First-principles data

At the revTPSS level, Co9 Ta1 Ti1 W1 (P3m1) (uniaxially strained by +2.4% along [0001]) shows a D(E) averaged from about 0.4 eV below to about 0.4 eV above EF of 0.954 states/eV per atom.

At the PET-MAD-S 1.6 (machine-learned potential) level, Ag1 Mg1 N1 (Pnma) shows an average volume per atom of 13.2 Å³/atom.

Experiment gives B1 P1 (F-43m) a smallest direct gap of 4.25 eV (film, photo- and electroreflectance). According to r²SCAN+rVV10, B1 P1 (P-6m2) has a calculated direct gap Eg,dir of 0.968 eV.

At the PBE level, Ir3 O8 Ta1 (Cmmm) (uniaxially strained by -2.25% along [001]) shows an E_strain of 5.522 meV atom⁻¹ and a longitudinal stress in uniaxial tension (+) or compression (−) of -6.662 GPa.